Crystal  Symmetry  Case  Method  Remark  Result  expt.
Pt3S2Se4  Cm  -  r²SCAN+D3(BJ)  -  formation energy per atom -0.46 eV per atom  -
cubic barium silicide  -  -1% (111) biaxial strain  HSE06 hybrid DFT  without LO-TO splitting  highest optical phonon frequency at Γ 382 cm⁻¹  BaSi2 (orthorhombic, Pnma): highest zone-centre phonon = 486 cm⁻¹ (film, Raman microscopy)